DFT results

* Ag3VS3Te (#160): DFT (PBEsol) lowest zone-center optical phonon frequency (negative if imaginary) 41.97 cm⁻¹
* Au4Si3Sb (I4/mmm): PET-OMat-S (machine-learned potential) ΔE_f 0.14 eV per atom
* HfZr3STe7 (P3m1), -1.6% biaxial strain in the (0001) plane: HSE06+D3(BJ) calculated band gap E_g 0.00 eV
* C10H12Br2CuN4O2 (P-1), at 4 GPa: r²SCAN+D3(BJ) lowest zone-center optical phonon frequency (negative if imaginary) 54.36 cm⁻¹
* LiCuIn2Se4 (#121): HSEsol calculated minimum direct band gap 1.222 eV [measured: LiCuIn2Se4 (alloy, I-42d): band gap = 1.5 eV]
* BaAgZn2 (#166): HSE06 hybrid DFT calculated band gap E_g 0.00 eV
* Sn3Ni2 (#164): PET-OMat-S (machine-learned potential) Voigt–Reuss–Hill shear modulus 10.24 GPa, Hill-averaged Young's modulus 29.45 GPa, C11 121.5 GPa, C12 72.30 GPa, C13 69.92 GPa, C33 77.56 GPa
* AsFBr2 (#8): rev-vdW-DF2 ΔE_f -1.15 eV per atom
* Nb3InC (#63): r2SCAN meta-GGA N(E) within ~0.2 eV of E_F 0.505 states/eV per atom
* MgRh4CoGa2 (#123): v2-sregTM N(E) within ~0.2 eV of E_F 0.705 states/eV per atom, spin polarisation in the vicinity of the Fermi level -30.52 %, highest spin magnetic moment among all atomic sites 1.977 Bohr magnetons
* C4H6N4O3S2 (P-1), at 4 GPa: DD-r²SCANH calculated minimum direct band gap 5.628 eV
* Ru6CoAu (#200), same cell size and shape as Ru6CoCu: DFT (PBEsol) N(E) within ~0.2 eV of E_F 1.221 states/eV per atom, spin polarisation in the vicinity of the Fermi level 11.69 %, highest spin magnetic moment among all atomic sites 1.058 Bohr magnetons